Simulation summary

TaRuCo2 (P4/mmm)
functional: RPBE
mean atomic volume: 13.2 A^3/atom

PdZnAl6 (Pmmm)
functional: PBE
mean atomic volume: 15.8 A^3/atom

CuInSTe (I212121)
functional: PET-OMat-S (machine-learned potential)
mean atomic volume: 26.2 A^3/atom

Mg6CoNi2 (P2)
functional: PBEsol
mean atomic volume: 16.6 A^3/atom

PbHgSeTe (R3m)
functional: PBEsol
mean atomic volume: 37.1 A^3/atom

Ti2Ag (I4/mmm), at 1.5 GPa
functional: PBE
mean atomic volume: 17.1 A^3/atom

indium(II) telluride (InTe) (P63/mmc), (0001) plane strained biaxially by -3.6%
functional: PBE+D3(BJ)
mean atomic volume: 33.5 A^3/atom
experimental value: unstrained InTe (Fm-3m): volume = 29.22 Å³/atom (diffraction)

TaNbCN (P3m1), (10-10) plane strained biaxially by -3.6%
functional: PBEsol
mean atomic volume: 13.1 A^3/atom

Lu3Sc5Te (P-62m)
functional: PBE
mean atomic volume: 26.0 A^3/atom

LaIn2Sn (P4/mmm)
functional: r2SCAN
mean atomic volume: 27.3 A^3/atom

Mn2CoNiGe2 (P-6m2)
functional: PBEsol
mean atomic volume: 11.9 A^3/atom

CrScF5 (Immm)
functional: MACE-MPA-0 (machine-learned potential)
mean atomic volume: 15.3 A^3/atom